Calculated properties

Ga₅AlN₄As₂ (space group P3m1) by HSE06 => heat of formation -0.03 eV per atom
HfPd₄Au (space group F4̄3m) by MACE-MPA-0 (machine-learned potential) (remark: without LO-TO splitting) => ω_max(Γ) 311 cm-1
Y6InBiO2 (space group Fm-3m) by sX-LDA => density of states within about 0.2 eV of the Fermi energy 0.838 states/eV per atom
IBr (space group P21/c), at 3 GPa by r2SCAN+D3(BJ) => volume per atom 31.8 Å3/atom
In5GaAs6 (space group P-4m2) by PET-MAD-S 1.6 (machine-learned potential) => average lattice thermal conductivity at 300 K 14.75 W/(m K), lattice contribution to the thermal conductivity normal to the c axis at 300 K 15.66 W/(m K), c-axis lattice thermal conductivity at 300 K 12.92 W/(m K), lattice thermal conductivity (κ_xx + κ_yy + κ_zz)/3 at 300 K with one isotope per element 14.78 W/(m K)
TaVGe (space group Imma) by HSE06 => heat of formation -0.37 eV per atom
ZrVAg (space group P4/nmm), at 2.5 GPa by LDA => volume per atom 16.4 Å3/atom
Po₃Se₄S₂ (space group P1) by optB86b-vdW (remark: doubtful: it includes the strain energy of another functional's geometry) => heat of formation -0.06 eV per atom
Al₅N₃O₃ (space group Pmm2) by HSE06 => electron band mass 0.52 m_e
In₅Al₃N₈ (space group Cm) by HSE06 => theoretical minimum direct band gap 1.599 eV
KNbO3 (space group Amm2), +2.4% biaxial strain in the (001) plane by PBEsol => volume per atom 13.3 Å3/atom [expt.: unstrained KNbO3 (Amm2): volume 12.94 Å³/atom (diffraction)]
Na₂CdSiSe₂Te₂ (space group C2) by SCAN+rVV10 => electron band mass 0.18 m_e
sodium lanthanum titanate (NaLaTi₂O₆) (space group R3) by HSE06 => bulk modulus 145 GPa
hafnium dioxide (HfO₂) (space group Pca2₁), -2% axial strain in the [010] direction by r²SCAN => longest Hf bond length in the first coordination shell 2.233 Å, average Poisson strain 0.570 %
LaAuGa₆ (space group P4/mmm) by PBEsol (remark: without LO-TO splitting) => ω_max(Γ) 256 cm-1
AlPS₂Se₂ (space group C2) by HSE06 (remark: doubtful) => direction-averaged hole mass m_h (harmonic mean) 1.193 m_e
Cu₂CaGeTe₄ (space group I4̄2m), (100)-plane biaxial strain: -1.6% by GAM => volume per atom 32.7 Å3/atom
Ga₄As₂BiP (space group I4̄) by r²SCAN => heat of formation -0.31 eV per atom
In2GaAlO6 (space group P-6m2), at 10 GPa by PBEsol (remark: doubtful: two programs disagree under PBEsol) => average lattice thermal conductivity at 300 K 29.75 W/(m K), lattice contribution to the thermal conductivity normal to the c axis at 300 K 31.00 W/(m K), lattice thermal conductivity (κ_xx + κ_yy + κ_zz)/3 at 300 K with one isotope per element 29.85 W/(m K)
Ge₅Si (space group P3m1), +1.6% strain along [0001], no Poisson relaxation by GFN1-xTB (tight binding) => strain energy per atom 2.364 meV/atom, tension-positive uniaxial stress 1.939 GPa
SrPbP (space group P4/nmm) by HSE06 => minimum optical phonon frequency ω_min at the Γ point (imaginary modes negative) 41.94 cm-1
Au2AgIn2Sn (space group P-4m2), -1.5% biaxial strain in the (001) plane by PET-OMAD-S (machine-learned potential) => strain energy per atom 1.433 meV/atom, average in-plane normal stress (+ tensile, − compressive) -0.655 GPa
In₃GaN₄ (space group I4̄2m), (001)-plane biaxial strain: +2% by PET-MAD-S 1.6 (machine-learned potential) => volume per atom 14.6 Å3/atom
Ca2CdSbBi (space group Cmc21) by r²SCAN => mass density 5.695 g/cm³, mean nearest-neighbour distance 3.031 Å, lattice parameter a 4.677 Å, b-axis lattice constant 17.77 Å, c-axis lattice parameter 7.344 Å, average distance from the Cd site to its 4 nearest neighbors 2.933 Å